Computed values

At the SevenNet-l3i5+D3(BJ) (machine-learned potential) level, GeCO4 [F-43m] shows a polycrystalline P-wave velocity of 8.403 km s⁻¹, a transverse sound velocity vt of the polycrystalline aggregate of 2.853 km s⁻¹ and a ΘD (elastic) of 390.3 K.
According to GGA-PBE, orthorhombic Ga₂AlPAs₂ [Imm2] (uniaxially strained by +2.4% along [001], zero transverse strain) has an average nearest-neighbor distance ⟨dNN⟩ of 2.442 angstrom, a minimum first-shell coordination distance d_min of P of 2.414 angstrom and a longest P–neighbour distance in the first coordination sphere of 2.423 angstrom.
According to GGA-PBEsol, ScY2AlN4 [P-42m] has a lowest Γ-point phonon frequency excluding acoustic modes (imaginary reported as negative) of 131.2 cm-1.
At the r2SCAN+rVV10 level, CuAu [Pm-3m] (on the lattice of CuZn) shows an average DOS within approximately ±0.2 eV of the Fermi level of 0.249 states/eV per atom and a ⟨vF⟩ of 13.93 10⁵ m/s.
According to SCAN, zinc blende SiGe [F4̄3m] has a ΔHf of 0.03 eV per atom.
According to GGA-PBEsol, NaLiMg2F6 [Amm2] (at 2.5 GPa) has an electron effective mass m* of 0.57 m_e.
At the GLLB-SC level, zabuyelite (Li2CO3) [C2/c] (-0.75% biaxial strain in the (100) plane) shows an electron effective mass m* of 2.81 m_e.
According to GGA-PBE, cubic NbW [Pm3̄m] has a mean atomic volume of 17.0 Å^3/atom.
At the GGA-PBEsol level, B2NP [P3m1] (+3% uniaxial strain along [0001], other dimensions held) (remark: doubtful: the gap is so narrow that the bands may be crossed or inverted) shows a computed E_gap of 0.05 eV.
At the HSE06@PBE level, cubic Ca₆SnO₈ [Fm3̄m] shows a computed E_gap of 4.96 eV.
According to r2SCAN meta-GGA, tetragonal Mg₆Zn₂GaN [P4/mmm] has a lowest Γ-point phonon frequency excluding acoustic modes (imaginary reported as negative) of -134.7 cm-1.
According to PBE+D3(BJ), rhombohedral antimony(III) sulfide [R3̄m] (ε_biax = +1.5% in the (0001) plane, all other strains zero) has a strain energy of 4.085 meV per atom and an average in-plane normal stress (+ tensile, − compressive) of 1.829 GPa.
At the GGA-PBEsol level, orthorhombic InGaAlSb₃ [Imm2] shows a mean atomic volume of 30.8 Å^3/atom.
At the GGA-PBE level, ilmenite-type zinc metasilicate shows a mean atomic volume of 9.3 Å^3/atom. In experiments on ZnSiO3 (C2/c), the volume is 11.05 Å³/atom (diffraction).
At the GGA-PBEsol level, a nanosheet of zirconium(IV) sulfide shows an ionization potential of 6.38 eV.
At the GGA-PBEsol level, rhombohedral Sc₄VN₅ [R3̄m] shows an average DOS within approximately ±0.2 eV of the Fermi level of 0.193 states/eV per atom.
At the r2SCAN meta-GGA level, orthorhombic BaAg₂SnS₄ [I222] (biaxially strained by -0.5% in the (001) plane) shows a harmonic average of the effective mass of holes over crystal directions of 0.459 m_e.
At the GGA-PBEsol level, monoclinic LiAgCSe₃ [Cc] (at 1.5 gigapascals) shows a mean atomic volume of 19.7 Å^3/atom.
According to PET-OMAD-S (machine-learned potential), tetragonal Li₄AsI [I4/mmm] has a mean atomic volume of 21.9 Å^3/atom.
According to PET-OMat-S (machine-learned potential), a nanosheet of W₂SeTe₃ (uniaxial strain εyy = +1.5%, y in-plane and ⊥ shortest lattice vector) has a strain energy of 1.970 meV per atom and a 2D uniaxial stress σ (positive in tension) of 1.180 N/m.
According to r2SCAN meta-GGA, Ge2Sb2O5 [P-3m1] has an average DOS within approximately ±0.2 eV of the Fermi level of 0.084 states/eV per atom.
According to DFT-LDA, tetragonal Y₂ScInN₄ [I4̄m2] has an electron effective mass m* of 0.30 m_e.
According to GGA-PBEsol, CuF [I4/mmm] has an average DOS within approximately ±0.2 eV of the Fermi level of 0.608 states/eV per atom, a ⟨vF⟩ of 1.916 10⁵ m/s, a spin polarization near the Fermi level of -29.03 % and a largest single-site spin moment (m_max) of 0.070 μB.
At the r2SCAN meta-GGA level, orthorhombic dicalcium stannate [Pbam] shows a mean atomic volume of 13.0 Å^3/atom. In the lab, it shows a volume of 13.02 Å³/atom (diffraction).